Simulation summary

tetragonal UIrSi3 (I4mm, tetragonal) | PBEsol | lattice parameter along the a axis: 4.122 Å | length of lattice vector c: 9.694 Å [experiment: a = 4.172, c = 9.96 Å (tetragonal BaNiSn3-type, powder X-ray diffraction)]
tetragonal Fe2NiAs (I4/mmm, tetragonal) | r2SCAN | lattice parameter along the a axis: 3.529 Å | length of lattice vector c: 7.816 Å
LaPd4Ga (Cmmm), Zn substituting for Ga, 1 in 6 | r2SCAN | lattice parameter along the a axis: 5.604 Å | b: 8.741 Å | length of lattice vector c: 4.444 Å | average distance from the dopant site to its 8 nearest neighbors: 2.625 Å | change in average atomic volume: -0.028 %
tetragonal TiNi9Si2 (P4/mmm, tetragonal) | r2SCAN | lattice parameter along the a axis: 3.512 Å | length of lattice vector c: 10.43 Å